[LDA] W3NbS8 (#187), ε_biax = +2.4% in the (0001) plane (remark: doubtful: the average over energy may be far from the value at the Fermi level itself, and can even change the other way): density of states within about 0.4 eV of the Fermi level = 0.193 states/eV per atom
[HSE06@PBE] SiSe2 (P6222): calculated smallest direct gap = 1.774 eV
[optB88-vdW] hcp Al (#194) (remark: without LO-TO splitting): highest zone-center phonon = 257 cm⁻¹
[HSE06@PBE] InAl2N3 (#164), +2% biaxial (0001) strain at constant perpendicular cell length: calculated band gap = 3.2 eV
[PBEsol] cubic perovskite AlLaO3, ε_biax = +0.5% in the (001) plane (remark: doubtful): hole mass (harmonic mean over directions) = 0.879 m_e
[PBEsol] GaIn2Sb3 (#119): volume = 33 Å³ per atom
[r²SCAN] Mo2NbN3 (#187): volume = 10 Å³ per atom
[PBE] SnNiAg2 (#6): calculated band gap = 0.0 eV
[PBE0@PBE] Pb3Ge3WO12 (R3), +2% biaxial strain in the (0001) plane, other dimensions held: calculated smallest direct gap = 5.910 eV
[PET-OMat-S (machine-learned potential)] CuFeSi4 (#166): volume = 14 Å³ per atom
[r2SCAN+rVV10] SbVTe4 (Pmn21): density of states within about 0.4 eV of the Fermi level = 0.692 states/eV per atom
[SevenNet-l3i5+D3(BJ) (machine-learned potential)] CuCeSiH (#164): lowest optical phonon at the zone centre (negative if imaginary) = 84.05 cm⁻¹
[PBEsol] TiS2, nanosheet, in the ZrS2 lattice (remark: without LO-TO splitting): highest zone-center phonon = 310 cm⁻¹
[PET-OMAD-S (machine-learned potential)] YInN2 (P4/mmm): lowest optical phonon at the zone centre (negative if imaginary) = 118.5 cm⁻¹
[LDA] MoSnTe4 (#10): density of states within about 0.2 eV of the Fermi level = 0.673 states/eV per atom
[optB88-vdW] P2Se5 (#43), ε_biax = -1.2% in the (100) plane: volume = 28 Å³ per atom; vs expt.: unstrained P2Se5 (P21/c): volume 26.97 Å³/atom (295 K, diffraction)